Computed values

crystal	symmetry	lab value	functional	N(E) within ~0.2 eV of E_F [states/eV per atom]	polycrystalline shear modulus in the Voigt-Reuss-Hill approximation [GPa]	E_Hill [GPa]	elastic stiffness c11 [GPa]	elastic stiffness c12 [GPa]	elastic stiffness c44 [GPa]
rock-salt TiC	Fm-3m	shear modulus 186 GPa (single crystal, 298 K, carbon-deficient, C/Ti 0.91), Young's modulus 450 GPa (fibre), C11 513 GPa (single crystal, 298 K), C12 113 GPa (NaCl structure), C44 175 GPa	PBEsol	0.150	189.1	459.5	559.1	123.5	172.1